Relaxed structures from a DFT study of interstitial Ag in CdS (F-43m)

They can include metastable forms and reference structures, such as a clean host or a free molecule. Learned potentials proposed many of the starting structures, and made any amorphous part.

A periodic cell (AgCd27S27, charge +1), relaxed in r2SCAN with forces of up to 0.12 eV/Å left:
55
Lattice="-8.8163 0 8.8163 0 8.8163 8.8163 -8.8163 8.8163 0" pbc="T T T"
Cd -0.066 0.067 0.076
Cd -2.904 2.903 0.067
Cd -5.891 5.893 0.121
Cd -2.912 0.066 2.913
Cd -0.066 2.911 2.912
Cd -5.897 2.965 2.956
Cd -8.822 5.9 2.963
Cd -2.965 5.895 2.958
Cd -5.898 8.821 2.966
S -4.421 4.413 4.418
S -7.355 7.349 4.429
S -10.295 10.288 4.443
Cd -5.896 0.12 5.89
Cd -8.824 2.957 5.892
Cd -2.959 2.964 5.888
Cd -11.658 5.895 5.885
Cd -5.886 5.884 5.889
Cd -0.118 5.901 5.893
Cd -8.818 8.817 5.893
Cd -2.956 8.821 5.892
Cd -5.885 11.656 5.886
S -7.358 4.412 7.356
S -4.419 7.349 7.355
S -10.286 7.367 7.379
S -13.223 10.305 7.372
S -7.366 10.279 7.373
S -10.304 13.219 7.373
Cd -5.893 2.963 8.82
Cd -8.818 5.885 8.817
Cd -2.959 5.894 8.82
Cd -11.761 8.843 8.834
Cd -5.884 8.816 8.818
Cd -8.83 11.762 8.829
S -10.299 4.431 10.301
S -13.224 7.375 10.31
S -7.369 7.362 10.283
S -16.16 10.297 10.306
S -10.293 10.295 10.294
S -4.439 10.291 10.3
S -13.219 13.215 10.286
S -7.378 13.223 10.309
S -10.304 16.156 10.306
Cd -5.883 5.89 11.662
Cd -8.832 8.834 11.75
Cd -11.757 11.763 11.759
S -10.306 7.371 13.218
S -13.216 10.279 13.221
S -7.378 10.303 13.219
S -16.192 13.209 13.216
S -10.285 13.215 13.224
S -13.221 16.186 13.223
Ag -14.716 14.682 14.732
S -10.298 10.29 16.164
S -13.208 13.207 16.202
S -16.198 16.199 16.202

A periodic cell (AgCd27S27, charge -1), relaxed in r2SCAN:
55
Lattice="-8.8163 0 8.8163 0 8.8163 8.8163 -8.8163 8.8163 0" pbc="T T T"
Cd -5.877 2.945 2.94
Cd -8.815 5.883 2.937
Cd -8.81 11.753 2.942
S -4.408 4.409 4.409
S -7.34 7.341 4.405
S -10.293 10.286 4.406
Cd -8.822 8.813 5.824
Cd -8.814 2.937 5.876
Cd -2.94 2.946 5.876
Cd -5.877 5.884 5.878
Cd -11.629 5.982 5.995
Cd -6.01 11.622 6.01
S -7.337 4.398 7.343
S -4.4 7.339 7.344
S -13.228 10.287 7.339
S -10.29 13.226 7.343
S -10.223 7.4 7.416
S -7.42 10.205 7.423
Cd -8.815 0.007 8.817
Cd -8.818 5.817 8.816
Cd -11.811 8.819 8.817
Cd -5.819 8.816 8.821
Cd -14.689 11.755 8.822
Cd -8.821 11.812 8.822
Cd -2.941 11.753 8.813
Cd -11.751 14.697 8.822
S -7.419 7.408 10.219
S -10.228 10.219 10.229
S -10.291 4.395 10.295
S -13.23 7.338 10.292
S -16.16 10.283 10.287
S -4.4 10.285 10.299
S -13.223 13.225 10.296
S -7.339 13.226 10.292
S -10.28 16.162 10.285
Cd -6.002 6.002 11.635
Cd -11.636 11.649 11.641
Cd -11.755 5.883 11.756
Cd -14.692 8.825 11.757
Cd -8.818 8.823 11.812
Cd -11.753 17.624 11.758
S -10.288 7.338 13.233
S -13.226 10.297 13.229
S -7.333 10.284 13.232
S -16.152 13.217 13.231
Ag -13.252 13.221 13.236
S -10.282 13.221 13.224
S -13.221 16.134 13.227
Cd -11.755 8.825 14.693
Cd -17.627 14.696 14.698
Cd -14.69 17.623 14.694
S -10.283 10.284 16.163
S -13.229 13.214 16.157
S -16.164 16.162 16.167
Cd -14.695 14.696 17.628

A periodic cell (AgCd27S27, atomic moments summing to 0.6 μB), relaxed in r2SCAN:
55
Lattice="-8.8163 0 8.8163 0 8.8163 8.8163 -8.8163 8.8163 0" pbc="T T T"
Cd -5.876 2.946 2.941
Cd -8.817 5.884 2.937
Cd -2.94 5.881 2.942
Cd -8.811 11.751 2.94
S -4.408 4.407 4.41
S -7.339 7.34 4.404
S -10.293 10.285 4.405
Cd -8.82 8.814 5.822
Cd -8.814 2.934 5.88
Cd -2.941 2.946 5.876
Cd -5.875 5.882 5.876
Cd -11.624 5.995 6
Cd -6.016 11.625 6.016
S -7.336 4.396 7.342
S -4.398 7.338 7.343
S -13.229 10.286 7.339
S -10.289 13.225 7.343
S -10.219 7.404 7.42
S -7.419 10.205 7.422
Cd -8.815 0.004 8.817
Cd -8.818 5.813 8.816
Cd -11.813 8.819 8.818
Cd -5.817 8.816 8.819
Cd -14.692 11.753 8.822
Cd -8.82 11.812 8.822
Cd -2.937 11.75 8.814
Cd -11.749 14.699 8.822
S -7.423 7.411 10.214
S -10.227 10.217 10.229
S -10.292 4.394 10.297
S -13.232 7.337 10.294
S -16.161 10.283 10.287
S -4.399 10.284 10.299
S -13.226 13.224 10.31
S -7.34 13.226 10.293
S -10.282 16.159 10.287
Cd -6.006 6.01 11.626
Cd -11.629 11.648 11.634
Cd -14.693 8.827 11.756
Cd -8.819 8.822 11.815
Cd -11.751 17.624 11.756
S -10.289 7.337 13.235
S -13.226 10.313 13.229
S -7.334 10.283 13.233
S -16.138 13.219 13.226
Ag -13.25 13.222 13.236
S -10.298 13.22 13.228
S -13.222 16.122 13.226
Cd -11.754 8.827 14.694
Cd -17.626 14.698 14.699
Cd -14.693 17.623 14.696
S -13.224 13.215 16.143
S -10.283 10.282 16.164
S -16.162 16.16 16.166
Cd -14.697 14.697 17.628

A periodic cell (AgCd27S27, charge +1), relaxed in r2SCAN with forces of up to 0.24 eV/Å left:
55
Lattice="-8.8163 0 8.8163 0 8.8163 8.8163 -8.8163 8.8163 0" pbc="T T T"
Cd -0.042 0.024 0.037
Cd -2.968 2.945 0.04
Cd -5.926 5.934 0.018
Cd -2.961 0.017 2.978
Cd -5.934 2.974 2.96
Cd -0.027 2.955 2.968
Cd -8.856 5.915 2.961
Cd -3.011 5.897 2.954
Cd -5.917 8.859 2.959
S -4.47 4.431 4.419
S -7.367 7.36 4.42
S -10.336 10.323 4.433
Cd -8.837 8.861 5.805
Cd -8.863 2.949 5.92
Cd -2.998 2.989 5.878
Cd -5.921 5.901 5.896
Cd -2.974 8.836 5.928
S -13.302 10.334 7.324
S -10.34 13.267 7.329
S -7.373 4.412 7.361
S -4.429 7.326 7.367
S -10.319 7.366 7.371
S -7.34 10.317 7.364
Cd -5.928 2.958 8.848
Cd -11.916 8.867 8.801
Cd -8.837 11.906 8.797
Cd -8.841 5.778 8.87
Ag -8.737 8.769 8.949
Cd -5.773 8.811 8.87
Cd -11.772 14.71 8.855
S -10.339 4.406 10.343
S -13.271 7.376 10.311
S -16.203 10.303 10.314
S -10.36 10.352 10.284
S -13.251 13.225 10.304
S -7.375 13.268 10.313
S -10.325 16.18 10.318
S -7.32 7.292 10.4
S -4.429 10.312 10.351
Cd -11.821 11.824 11.842
Cd -8.915 8.862 11.876
Cd -14.633 14.633 11.887
S -7.397 10.322 13.243
S -10.365 7.347 13.253
S -13.248 10.285 13.259
S -16.203 13.22 13.278
S -10.301 13.247 13.262
S -13.238 16.19 13.288
Cd -8.849 5.93 14.705
Cd -5.953 8.847 14.702
Cd -14.656 11.825 14.698
Cd -11.804 14.681 14.716
S -10.326 10.294 16.203
S -13.247 13.248 16.23
S -16.213 16.192 16.185

A periodic cell (AgCd64S64, charge +1), relaxed in r2SCAN:
129
Lattice="-11.755 0 11.755 0 11.755 11.755 -11.755 11.755 0" pbc="T T T"
Cd -2.939 2.94 0.006
Cd -0.062 0.065 0.063
Cd -5.818 5.819 0.061
Cd -8.817 8.821 0.125
Cd -2.942 0.007 2.942
Cd -5.874 2.939 2.941
Cd -0.006 2.942 2.941
Cd -2.939 5.874 2.94
Cd -8.813 5.875 2.954
Cd -11.763 8.825 2.956
Cd -5.872 8.816 2.955
Cd -8.822 11.765 2.957
S -4.408 4.407 4.409
S -7.348 7.348 4.409
S -10.286 10.286 4.41
S -13.225 13.224 4.41
Cd -5.824 0.057 5.824
Cd -0.059 5.821 5.82
Cd -2.94 2.939 5.874
Cd -8.812 2.959 5.869
Cd -11.753 5.883 5.879
Cd -5.879 5.881 5.877
Cd -14.677 8.823 5.871
Cd -8.817 8.819 5.882
Cd -2.956 8.814 5.869
Cd -11.755 11.757 5.879
Cd -5.88 11.755 5.879
Cd -8.82 14.679 5.871
S -7.347 4.41 7.346
S -10.286 7.346 7.346
S -4.409 7.347 7.346
S -13.223 10.285 7.348
S -7.346 10.285 7.346
S -10.284 13.222 7.347
S -16.159 13.227 7.356
S -13.229 16.157 7.355
Cd -8.819 0.127 8.816
Cd -11.762 2.958 8.819
Cd -5.871 2.959 8.811
Cd -14.677 5.873 8.82
Cd -8.817 5.884 8.815
Cd -2.955 5.874 8.811
Cd -17.509 8.82 8.814
Cd -11.751 8.818 8.816
Cd -5.882 8.818 8.815
Cd -0.124 8.823 8.816
Cd -14.677 11.763 8.813
Cd -8.816 11.752 8.816
Cd -2.955 11.763 8.818
Cd -11.76 14.679 8.812
Cd -5.869 14.678 8.82
Cd -8.813 17.51 8.814
S -10.286 4.409 10.284
S -13.222 7.346 10.286
S -7.346 7.346 10.284
S -16.144 10.302 10.304
S -10.285 10.284 10.285
S -4.408 10.285 10.284
S -19.085 13.245 10.301
S -13.223 13.224 10.29
S -7.345 13.222 10.285
S -10.299 16.144 10.302
S -16.162 16.163 10.288
S -13.242 19.086 10.301
Cd -8.816 8.817 11.75
Cd -8.821 2.959 11.761
Cd -11.755 5.879 11.754
Cd -5.88 5.882 11.751
Cd -14.677 8.813 11.761
Cd -2.955 8.823 11.76
Cd -17.624 11.768 11.762
Cd -11.752 11.754 11.752
Cd -5.877 11.755 11.754
Cd -14.693 14.697 11.754
Cd -8.81 14.678 11.761
Cd -11.762 17.626 11.762
S -13.225 4.407 13.225
S -10.285 7.345 13.222
S -16.158 7.354 13.231
S -19.085 10.305 13.244
S -13.224 10.289 13.224
S -7.346 10.284 13.222
S -22.033 13.231 13.231
S -16.159 13.227 13.226
S -10.288 13.223 13.223
S -4.409 13.223 13.225
S -19.097 16.163 13.224
S -13.225 16.16 13.225
S -7.354 16.156 13.231
S -16.161 19.097 13.223
S -10.303 19.087 13.243
S -13.231 22.034 13.231
Cd -8.82 5.873 14.676
Cd -11.76 8.813 14.675
Cd -5.869 8.822 14.675
Cd -14.694 11.758 14.691
Cd -8.811 11.762 14.675
Cd -17.631 14.696 14.692
Cd -11.755 14.696 14.691
Cd -14.692 17.634 14.692
S -10.301 10.3 16.142
S -19.083 19.084 16.143
S -13.229 7.354 16.158
S -16.162 10.29 16.162
S -19.097 13.225 16.163
S -13.226 13.227 16.157
S -7.356 13.226 16.159
S -22.032 16.158 16.159
S -16.158 16.16 16.158
S -10.29 16.163 16.161
S -13.225 19.098 16.162
S -16.16 22.032 16.161
Cd -8.813 8.817 17.509
Cd -11.763 11.766 17.618
Cd -14.693 14.695 17.63
Cd -17.621 17.625 17.621
S -13.243 10.304 19.081
S -16.162 13.224 19.096
S -10.304 13.244 19.082
S -19.082 16.142 19.084
S -13.225 16.163 19.097
S -22.068 19.074 19.071
S -16.143 19.084 19.085
S -19.08 22.064 19.079
Ag -20.58 20.555 20.588
S -13.23 13.229 22.032
S -16.157 16.157 22.034
S -19.069 19.072 22.072
S -22.07 22.073 22.069

A periodic cell (AgCd27S27, charge +1), relaxed in HSE06:
55
Lattice="-8.8163 0 8.8163 0 8.8163 8.8163 -8.8163 8.8163 0" pbc="T T T"
Cd -0.065 0.067 0.072
Cd -2.905 2.905 0.065
Cd -5.892 5.897 0.135
Cd -2.911 0.064 2.912
Cd -0.063 2.909 2.91
Cd -5.889 2.963 2.958
Cd -8.823 5.9 2.96
Cd -2.962 5.889 2.958
Cd -5.898 8.823 2.962
S -4.42 4.414 4.421
S -7.356 7.35 4.425
S -10.296 10.289 4.436
Cd -5.894 0.136 5.891
Cd -8.824 2.957 5.895
Cd -2.959 2.962 5.884
Cd -11.648 5.896 5.886
Cd -5.888 5.887 5.89
Cd -0.133 5.9 5.893
Cd -8.82 8.821 5.889
Cd -2.956 8.822 5.895
Cd -5.886 11.646 5.887
S -7.357 4.411 7.357
S -4.417 7.347 7.356
S -10.282 7.368 7.379
S -13.221 10.31 7.375
S -7.37 10.276 7.376
S -10.311 13.217 7.372
Cd -5.897 2.96 8.823
Cd -8.819 5.883 8.819
Cd -2.956 5.897 8.822
Cd -11.763 8.841 8.833
Cd -5.881 8.818 8.818
Cd -8.832 11.766 8.83
S -10.297 4.425 10.301
S -13.22 7.373 10.316
S -7.372 7.365 10.281
S -16.166 10.294 10.305
S -10.294 10.293 10.294
S -4.434 10.289 10.3
S -13.219 13.213 10.282
S -7.375 13.218 10.313
S -10.302 16.161 10.305
Cd -5.884 5.891 11.649
Cd -8.834 8.836 11.754
Cd -11.758 11.763 11.758
S -10.312 7.369 13.217
S -13.216 10.275 13.221
S -7.376 10.307 13.218
S -16.197 13.209 13.213
S -10.282 13.215 13.223
S -13.221 16.19 13.221
Ag -14.715 14.683 14.728
S -10.299 10.29 16.17
S -13.208 13.206 16.205
S -16.2 16.201 16.202

A periodic cell (AgCd27S27, net moment 1 μB), relaxed in HSE06:
55
Lattice="-8.8163 0 8.8163 0 8.8163 8.8163 -8.8163 8.8163 0" pbc="T T T"
Cd -0.064 0.065 0.068
Cd -2.907 2.906 0.066
Cd -5.893 5.895 0.107
Cd -2.911 0.064 2.912
Cd -0.065 2.909 2.911
Cd -5.896 2.96 2.958
Cd -8.826 5.898 2.959
Cd -2.962 5.895 2.96
Cd -5.896 8.825 2.962
S -4.421 4.414 4.42
S -7.356 7.35 4.425
S -10.297 10.292 4.443
Cd -5.892 0.096 5.889
Cd -8.824 2.959 5.893
Cd -2.959 2.961 5.893
Cd -11.673 5.892 5.886
Cd -5.887 5.887 5.888
Cd -0.103 5.896 5.893
Cd -8.82 8.819 5.889
Cd -2.956 8.822 5.894
Cd -5.886 11.665 5.888
S -7.357 4.416 7.357
S -4.421 7.35 7.356
S -10.286 7.366 7.375
S -13.228 10.303 7.372
S -7.37 10.278 7.373
S -10.307 13.221 7.373
Cd -5.893 2.962 8.823
Cd -8.819 5.888 8.818
Cd -2.956 5.897 8.825
Cd -11.764 8.84 8.83
Cd -5.886 8.819 8.82
Cd -8.83 11.766 8.829
S -10.297 4.434 10.3
S -13.223 7.372 10.31
S -7.37 7.363 10.285
S -16.16 10.298 10.305
S -10.293 10.293 10.294
S -4.44 10.292 10.3
S -13.22 13.217 10.287
S -7.374 13.221 10.31
S -10.302 16.158 10.305
Cd -5.885 5.89 11.675
Cd -8.83 8.836 11.757
Cd -11.757 11.762 11.757
S -10.305 7.37 13.222
S -13.217 10.279 13.222
S -7.374 10.301 13.226
S -16.198 13.2 13.21
S -10.285 13.217 13.224
S -13.208 16.191 13.21
Ag -14.712 14.687 14.725
S -10.3 10.295 16.164
S -13.204 13.199 16.206
S -16.209 16.203 16.212

A periodic cell (AgCd27S27, charge -1), relaxed in HSE06 with forces of up to 0.10 eV/Å left:
55
Lattice="-8.8163 0 8.8163 0 8.8163 8.8163 -8.8163 8.8163 0" pbc="T T T"
Cd -5.877 2.945 2.94
Cd -8.815 5.883 2.937
Cd -8.81 11.753 2.942
S -4.408 4.409 4.409
S -7.34 7.341 4.405
S -10.293 10.286 4.406
Cd -8.822 8.813 5.824
Cd -8.814 2.937 5.876
Cd -2.94 2.946 5.876
Cd -5.877 5.884 5.878
Cd -11.629 5.982 5.995
Cd -6.01 11.622 6.01
S -7.337 4.398 7.343
S -4.4 7.339 7.344
S -13.228 10.287 7.339
S -10.29 13.226 7.343
S -10.223 7.4 7.416
S -7.42 10.205 7.423
Cd -8.815 0.007 8.817
Cd -8.818 5.817 8.816
Cd -11.811 8.819 8.817
Cd -5.819 8.816 8.821
Cd -14.689 11.755 8.822
Cd -8.821 11.812 8.822
Cd -2.941 11.753 8.813
Cd -11.751 14.697 8.822
S -7.419 7.408 10.219
S -10.228 10.219 10.229
S -10.291 4.395 10.295
S -13.23 7.338 10.292
S -16.16 10.283 10.287
S -4.4 10.285 10.299
S -13.223 13.225 10.296
S -7.339 13.226 10.292
S -10.28 16.162 10.285
Cd -6.002 6.002 11.635
Cd -11.636 11.649 11.641
Cd -11.755 5.883 11.756
Cd -14.692 8.825 11.757
Cd -8.818 8.823 11.812
Cd -11.753 17.624 11.758
S -10.288 7.338 13.233
S -13.226 10.297 13.229
S -7.333 10.284 13.232
S -16.152 13.217 13.231
Ag -13.252 13.221 13.236
S -10.282 13.221 13.224
S -13.221 16.134 13.227
Cd -11.755 8.825 14.693
Cd -17.627 14.696 14.698
Cd -14.69 17.623 14.694
S -10.283 10.284 16.163
S -13.229 13.214 16.157
S -16.164 16.162 16.167
Cd -14.695 14.696 17.628

A periodic cell (AgCd27S27, net moment 1 μB), relaxed in HSE06 with forces of up to 0.10 eV/Å left:
55
Lattice="-8.8163 0 8.8163 0 8.8163 8.8163 -8.8163 8.8163 0" pbc="T T T"
Cd -5.876 2.946 2.941
Cd -8.817 5.884 2.937
Cd -2.94 5.881 2.942
Cd -8.811 11.751 2.94
S -4.408 4.407 4.41
S -7.339 7.34 4.404
S -10.293 10.285 4.405
Cd -8.82 8.814 5.822
Cd -8.814 2.934 5.88
Cd -2.941 2.946 5.876
Cd -5.875 5.882 5.876
Cd -11.624 5.995 6
Cd -6.016 11.625 6.016
S -7.336 4.396 7.342
S -4.398 7.338 7.343
S -13.229 10.286 7.339
S -10.289 13.225 7.343
S -10.219 7.404 7.42
S -7.419 10.205 7.422
Cd -8.815 0.004 8.817
Cd -8.818 5.813 8.816
Cd -11.813 8.819 8.818
Cd -5.817 8.816 8.819
Cd -14.692 11.753 8.822
Cd -8.82 11.812 8.822
Cd -2.937 11.75 8.814
Cd -11.749 14.699 8.822
S -7.423 7.411 10.214
S -10.227 10.217 10.229
S -10.292 4.394 10.297
S -13.232 7.337 10.294
S -16.161 10.283 10.287
S -4.399 10.284 10.299
S -13.226 13.224 10.31
S -7.34 13.226 10.293
S -10.282 16.159 10.287
Cd -6.006 6.01 11.626
Cd -11.629 11.648 11.634
Cd -14.693 8.827 11.756
Cd -8.819 8.822 11.815
Cd -11.751 17.624 11.756
S -10.289 7.337 13.235
S -13.226 10.313 13.229
S -7.334 10.283 13.233
S -16.138 13.219 13.226
Ag -13.25 13.222 13.236
S -10.298 13.22 13.228
S -13.222 16.122 13.226
Cd -11.754 8.827 14.694
Cd -17.626 14.698 14.699
Cd -14.693 17.623 14.696
S -13.224 13.215 16.143
S -10.283 10.282 16.164
S -16.162 16.16 16.166
Cd -14.697 14.697 17.628

A periodic cell (AgCd27S27, charge +1), relaxed in DD-RSH-CAM:
55
Lattice="-8.8163 0 8.8163 0 8.8163 8.8163 -8.8163 8.8163 0" pbc="T T T"
Cd -0.061 0.063 0.068
Cd -2.907 2.907 0.063
Cd -5.891 5.897 0.139
Cd -2.914 0.061 2.914
Cd -0.06 2.911 2.912
Cd -5.888 2.962 2.957
Cd -8.824 5.9 2.959
Cd -2.962 5.888 2.958
Cd -5.899 8.824 2.961
S -4.42 4.415 4.421
S -7.356 7.35 4.425
S -10.296 10.289 4.434
Cd -5.894 0.139 5.891
Cd -8.824 2.956 5.896
Cd -2.958 2.961 5.883
Cd -11.645 5.895 5.887
Cd -5.888 5.887 5.89
Cd -0.136 5.9 5.893
Cd -8.82 8.821 5.888
Cd -2.955 8.822 5.896
Cd -5.886 11.643 5.887
S -7.357 4.412 7.357
S -4.417 7.348 7.356
S -10.28 7.369 7.38
S -13.22 10.312 7.376
S -7.37 10.275 7.377
S -10.313 13.217 7.373
Cd -5.898 2.958 8.823
Cd -8.82 5.881 8.82
Cd -2.955 5.898 8.823
Cd -11.763 8.841 8.833
Cd -5.88 8.818 8.819
Cd -8.833 11.765 8.83
S -10.297 4.423 10.301
S -13.219 7.375 10.317
S -7.373 7.367 10.28
S -16.168 10.294 10.305
S -10.294 10.293 10.294
S -4.432 10.289 10.301
S -13.218 13.213 10.281
S -7.376 13.217 10.314
S -10.302 16.163 10.305
Cd -5.885 5.891 11.646
Cd -8.834 8.836 11.754
Cd -11.757 11.762 11.758
S -10.314 7.371 13.216
S -13.215 10.274 13.219
S -7.378 10.308 13.217
S -16.197 13.211 13.214
S -10.281 13.214 13.222
S -13.222 16.189 13.222
Ag -14.714 14.684 14.727
S -10.299 10.29 16.172
S -13.209 13.207 16.204
S -16.199 16.199 16.201

A periodic cell (AgCd27S27, net moment 1 μB), relaxed in DD-RSH-CAM:
55
Lattice="-8.8163 0 8.8163 0 8.8163 8.8163 -8.8163 8.8163 0" pbc="T T T"
Cd -0.059 0.062 0.063
Cd -2.909 2.909 0.062
Cd -5.893 5.896 0.126
Cd -2.912 0.061 2.913
Cd -0.06 2.911 2.912
Cd -5.888 2.959 2.959
Cd -8.827 5.9 2.955
Cd -2.96 5.889 2.958
Cd -5.899 8.826 2.957
S -4.421 4.416 4.422
S -7.356 7.351 4.423
S -10.298 10.294 4.436
Cd -5.892 0.115 5.891
Cd -8.824 2.955 5.896
Cd -2.959 2.959 5.887
Cd -11.658 5.891 5.886
Cd -5.888 5.889 5.889
Cd -0.121 5.896 5.893
Cd -8.823 8.823 5.884
Cd -2.953 8.824 5.898
Cd -5.886 11.651 5.888
S -7.357 4.415 7.357
S -4.419 7.35 7.356
S -10.281 7.368 7.377
S -13.224 10.309 7.374
S -7.373 10.274 7.377
S -10.315 13.218 7.374
Cd -5.897 2.957 8.824
Cd -8.822 5.884 8.821
Cd -2.953 5.9 8.826
Cd -11.765 8.838 8.83
Cd -5.881 8.821 8.822
Cd -8.833 11.768 8.831
S -10.298 4.428 10.301
S -13.22 7.373 10.317
S -7.372 7.367 10.281
S -16.167 10.297 10.304
S -10.294 10.291 10.295
S -4.433 10.293 10.301
S -13.219 13.213 10.279
S -7.375 13.217 10.317
S -10.301 16.164 10.303
Cd -5.885 5.889 11.66
Cd -8.831 8.835 11.761
Cd -11.759 11.764 11.758
S -10.314 7.37 13.22
S -13.215 10.272 13.219
S -7.374 10.307 13.223
S -16.202 13.199 13.21
S -10.278 13.213 13.222
S -13.207 16.195 13.209
Ag -14.711 14.692 14.721
S -10.3 10.295 16.17
S -13.205 13.198 16.209
S -16.21 16.203 16.213

A periodic cell (AgCd27S27, charge -1), relaxed in DD-RSH-CAM:
55
Lattice="-8.8163 0 8.8163 0 8.8163 8.8163 -8.8163 8.8163 0" pbc="T T T"
Cd -5.873 2.946 2.943
Cd -8.816 5.882 2.936
Cd -2.941 5.882 2.941
Cd -8.81 11.753 2.943
S -4.407 4.409 4.41
S -7.338 7.34 4.402
S -10.294 10.287 4.404
Cd -8.822 8.813 5.824
Cd -2.942 2.946 5.874
Cd -5.875 5.883 5.876
Cd -11.618 5.998 6.009
Cd -6.024 11.611 6.025
S -7.336 4.395 7.342
S -4.397 7.338 7.343
S -13.23 10.288 7.338
S -10.293 13.227 7.34
S -10.213 7.412 7.428
S -7.433 10.193 7.437
Cd -8.815 0.008 8.816
Cd -8.818 5.818 8.817
Cd -11.812 8.819 8.817
Cd -5.819 8.815 8.822
Cd -14.687 11.755 8.823
Cd -8.821 11.814 8.822
Cd -2.941 11.753 8.813
Cd -11.75 14.698 8.822
S -7.429 7.418 10.21
S -10.214 10.205 10.214
S -10.292 4.393 10.296
S -13.233 7.336 10.294
S -16.16 10.283 10.287
S -4.399 10.285 10.299
S -13.222 13.225 10.302
S -7.337 13.226 10.294
S -10.279 16.163 10.285
Cd -6.013 6.013 11.62
Cd -11.621 11.635 11.625
Cd -14.69 8.828 11.758
Cd -8.818 8.822 11.813
Cd -11.753 17.623 11.758
S -10.29 7.336 13.235
S -13.226 10.307 13.23
S -7.332 10.284 13.233
S -16.146 13.218 13.231
Ag -13.25 13.218 13.236
S -10.292 13.22 13.224
S -13.222 16.128 13.226
Cd -11.756 8.828 14.692
Cd -8.816 11.754 14.691
Cd -17.627 14.697 14.699
Cd -14.689 17.623 14.694
S -10.284 10.284 16.164
S -13.229 13.214 16.151
S -16.163 16.163 16.168
Cd -14.695 14.696 17.628

A periodic cell (AgCd27S27, net moment 1 μB), relaxed in DD-RSH-CAM:
55
Lattice="-8.8163 0 8.8163 0 8.8163 8.8163 -8.8163 8.8163 0" pbc="T T T"
Cd -5.873 2.946 2.943
Cd -8.818 5.883 2.937
Cd -2.942 5.879 2.942
Cd -8.81 11.751 2.94
S -4.407 4.407 4.41
S -7.338 7.338 4.402
S -10.294 10.286 4.404
Cd -8.82 8.814 5.823
Cd -2.943 2.946 5.874
Cd -5.874 5.88 5.875
Cd -11.614 6.01 6.013
Cd -6.027 11.613 6.028
S -7.336 4.394 7.342
S -4.397 7.337 7.342
S -13.23 10.286 7.339
S -10.292 13.226 7.341
S -10.209 7.415 7.43
S -7.431 10.195 7.434
Cd -8.815 0.005 8.817
Cd -8.818 5.815 8.816
Cd -11.814 8.818 8.818
Cd -5.818 8.816 8.82
Cd -14.691 11.753 8.823
Cd -8.821 11.812 8.822
Cd -2.938 11.752 8.813
Cd -11.749 14.699 8.822
S -7.431 7.421 10.206
S -10.215 10.204 10.216
S -10.293 4.392 10.297
S -13.233 7.335 10.295
S -16.161 10.282 10.287
S -4.399 10.285 10.298
S -13.225 13.224 10.316
S -7.337 13.226 10.294
S -10.281 16.159 10.287
Cd -6.018 6.021 11.614
Cd -11.617 11.633 11.62
Cd -14.692 8.829 11.756
Cd -8.82 8.821 11.815
Cd -11.751 17.625 11.755
S -10.292 7.335 13.236
S -13.225 10.32 13.23
S -7.334 10.284 13.233
S -16.132 13.218 13.227
Ag -13.248 13.222 13.235
S -10.308 13.22 13.228
S -13.222 16.118 13.226
Cd -11.754 8.829 14.694
Cd -8.817 11.752 14.695
Cd -17.627 14.698 14.699
Cd -14.693 17.624 14.697
S -13.225 13.215 16.135
S -10.284 10.283 16.165
S -16.162 16.159 16.167
Cd -14.695 14.697 17.628
